* BeSiAs2 (#33): PBEsol harmonic average of the effective mass of holes over crystal directions 0.278 m0, isotropic shear modulus μ (Hill approximation) 57.92 GPa, Young's modulus (Voigt–Reuss–Hill average) 140.6 GPa, Hill-averaged Poisson ratio 0.213, polycrystalline longitudinal sound velocity 6.192 km/s
* Pb2InO3F (#129): HSE06 minimum optical phonon frequency ω_min at the Γ point (imaginary modes negative) -133.3 cm⁻¹
* Ta3Nb2 (I4/mmm): HISS computed Eg 0.00 eV
* InAl3AsSb3 (#6): PET-MAD-S 1.6 (machine-learned potential) incompressibility 52 GPa
* TiIrRhCu (F-43m): PET-OMAD-S (machine-learned potential) incompressibility 223 GPa
* NbW5V2 (#139): r2SCAN density ρ 14.99 g/cm3, mean nearest-neighbour distance 2.716 Å, unit-cell parameter a 6.265 Å, c-axis lattice parameter 6.289 Å, average distance from the V site to its 8 nearest neighbors 2.716 Å
* MgLu2HfO6 (#146): HSE06 (remark: doubtful: it includes the strain energy of another functional's geometry) enthalpy of formation -3.45 eV atom⁻¹
* WMo2Cr (#216): LAK average volume per atom 15.2 A^3/atom
* TiNiSi4 (#166): PET-OMat-S (machine-learned potential) average volume per atom 14.8 A^3/atom
* SrTiSi2O7 (#63): PBEsol minimum optical phonon frequency ω_min at the Γ point (imaginary modes negative) 64.27 cm⁻¹, mean electronic dielectric constant ε∞ 3.307, mean long-wavelength refractive index 1.818
* Hf2Te2Se5S3 (#1): SevenNet-l3i5+D3(BJ) (machine-learned potential) incompressibility 32 GPa
* Al4N3P (#8): r2SCAN harmonic average of the effective mass of holes over crystal directions 0.324 m0
* NbCo2B2 (#69): PBEsol+DMFT largest long-lived d-shell local moment in the paramagnetic state 0.123 μB, max. instantaneous d moment 1.681 μB, quasiparticle mass enhancement 1.246
* LuSbBr6 (#5): r2SCAN computed min. direct gap 3.466 eV
* Pt3Pd (#65), using the Pt3Cu cell parameters: HISS+SOC average DOS within approximately ±0.2 eV of the Fermi level 1.047 states/eV per atom, mean Fermi speed 4.072 10⁵ m/s
* BePb2SSe2 (#164): PBEsol average DOS within approximately ±0.2 eV of the Fermi level 0.077 states/eV per atom, single-crystal elastic constant C11 61.49 GPa, single-crystal elastic constant C12 65.61 GPa, single-crystal elastic constant C13 55.44 GPa, single-crystal elastic constant C33 116.1 GPa, single-crystal elastic constant C44 33.14 GPa
* KCuC2 (#123): r2SCAN electron effective mass m* 0.52 m0
* W2MoGeC4 (P3m1), +0.5% biaxial strain in the (11-20) plane: r2SCAN average volume per atom 12.6 A^3/atom
* GaSb: r2SCAN directionally averaged lattice thermal conductivity κL at 300 K 38.75 W m-1 K-1, average lattice thermal conductivity of the isotopically pure crystal at 300 K 39.76 W m-1 K-1 [experiment: thermal conductivity = 40 W/(m K) (300 K)]
* Rb2HfCl2I4 (#12), +1% [100] uniaxial strain: HSEsol average volume per atom 37.3 A^3/atom
* TiRhCu2 (#139): r²SCAN+rVV10 average DOS within approximately ±0.2 eV of the Fermi level 0.395 states/eV per atom, mean Fermi speed 4.084 10⁵ m/s
* CsMgBeCl5 (#1): HSE06 (remark: without LO-TO splitting) highest optical phonon frequency at Γ 638 cm⁻¹
* SrSnV2O8 (P-3m1), -4.5% biaxial strain in the (11-20) plane: PBEsol minimum optical phonon frequency ω_min at the Γ point (imaginary modes negative) -73.71 cm⁻¹, mean electronic dielectric constant ε∞ 3.793, mean long-wavelength refractive index 1.948
* Ga4N3As (#156), (10-10) plane strained biaxially by +1.5%: r2SCAN (remark: doubtful) E_strain 4.404 meV atom⁻¹
* fluorite-type NiSi2, +3.6% equibiaxial strain in (111), other strain components zero: HSE06 average DOS within approximately ±0.2 eV of the Fermi level 0.256 states/eV per atom, mean Fermi speed 7.934 10⁵ m/s, E_strain 37.10 meV atom⁻¹, average in-plane stress (tensile positive) 11.82 GPa
* In4NPAs2 (#156), (10-10) plane strained biaxially by -1.5%: SevenNet-0 (machine-learned potential) E_strain 2.483 meV atom⁻¹, average in-plane stress (tensile positive) -1.066 GPa
* InSe (#139): RPA@r²SCAN enthalpy of formation -0.57 eV atom⁻¹ [experiment: InSe (rhombohedral, R3m): formation enthalpy = -118 kJ/mol (298 K)]
* AuGeP2 (I-42d): HSE06 enthalpy of formation 0.05 eV atom⁻¹
* Co5NiPt3 (#157): r2SCAN density ρ 13.77 g/cm3, mean nearest-neighbour distance 2.482 Å, unit-cell parameter a 4.570 Å, c-axis lattice parameter 6.257 Å, mean Ni–neighbor distance (12 nearest neighbors) 2.591 Å, mean Co–neighbor distance (12 nearest neighbors) 2.590 Å
* SrHfV2O8 (#164): HSE06 enthalpy of formation -2.95 eV atom⁻¹
* RuPt2RhAl2 (P-4m2): PET-MAD-S 1.6 (machine-learned potential) (remark: without LO-TO splitting) highest optical phonon frequency at Γ 377 cm⁻¹
* BaGaInS4 (P4/nbm): r2SCAN static dielectric constant ε0 9.7